Simulation summary

Al2Ge2O7 in C2/c / r²SCAN / calculated energy band gap 4.43 eV
SrMnN2 in P21 / r²SCAN / calculated energy band gap 0.00 eV
monoclinic yttrium nickelate / r²SCAN+U / calculated energy band gap 0.35 eV
CrNi2Ir in P4/mmm / r²SCAN / calculated energy band gap 0.00 eV
CuBSeS in Cc / r²SCAN / calculated energy band gap 1.65 eV
CaZr(BO3)2 (calcium zirconium borate) in R-3 / HSE06 / calculated energy band gap 6.29 eV
Mg3VO4 in Cmmm / HSE06 / calculated energy band gap 3.24 eV
half-Heusler LiMgP / r²SCANh / calculated energy band gap 2.35 eV; vs experimental value: band gap 2.3 eV (cubic MgAgAs type (C1b, half-Heusler), powder, 300 K, UV-Vis diffuse reflectance)
Ge3As2Se3 in P1 / r²SCAN+rVV10 / calculated energy band gap 1.62 eV
CoHfSnO6 in P21212 / r²SCAN+U+rVV10 / calculated energy band gap 1.44 eV
NbOF in R-3m / r²SCAN / calculated energy band gap 0.94 eV
LiCuMgCrO4 in Cm / r²SCAN+U / calculated energy band gap 1.64 eV
BiRuF7 in P21/c / r²SCAN+rVV10 / calculated energy band gap 0.69 eV
RuTaO5 in P-1 / r²SCAN+rVV10 / calculated energy band gap 0.36 eV
NaAgPdSe2 in Cmc21 / HSE06 / calculated energy band gap 0.44 eV
Cu2SiO4 in Fddd / r²SCAN+U / calculated energy band gap 2.19 eV
Mn2Ga2Al2Te7Se in Pm / HSE06 / calculated energy band gap 1.22 eV
Bi4O2(SO4)S3 in P-1 / r²SCAN+rVV10 / calculated energy band gap 2.29 eV
CrRuO5 in P4/n / HSE06+D3 / calculated energy band gap 1.71 eV
Na2Se2O7 in P-1 / HSE06 / calculated energy band gap 5.19 eV
Ti2ON2 in P1 / an optimally tuned hybrid / calculated energy band gap 1.66 eV
Sr2MoO4 in P21/c / r²SCAN+U / calculated energy band gap 1.61 eV; vs experimental value: Sr2MoO4 (I4/mmm): band gap 0 eV (a metal, no gap)
CuAl2SbO6 in P3 / r²SCAN+rVV10 / calculated energy band gap 0.10 eV
Na2HfS3 in C2/c / HSE06 / calculated energy band gap 3.11 eV